DFT results

According to DFT-HSE06, Mg2Hg4S3Se3 [P3m1] has a calculated lowest direct band-gap energy E_dir of 0.609 eV.
At the B3PW91 level, WZ InP (+4.5% shear strain between [11-20] and [1-100]) shows a calculated lowest direct band-gap energy E_dir of 1.343 eV. Experimentally, InP (P63mc) has a band gap of 1.42 eV (nanostructure, 300 K, photoluminescence).
According to revTPSS, cubic CaTiO3 has a calculated lowest direct band-gap energy E_dir of 2.430 eV. In the lab, CaTiO3 (orthorhombic perovskite, Pnma) shows a smallest direct gap of 3.5 eV (Gamma-Gamma, approximate).
According to HSE06@PBE, CdHgIn2Al2O8 [Pm] (-2.4% biaxial strain in the (001) plane) has a calculated lowest direct band-gap energy E_dir of 1.811 eV.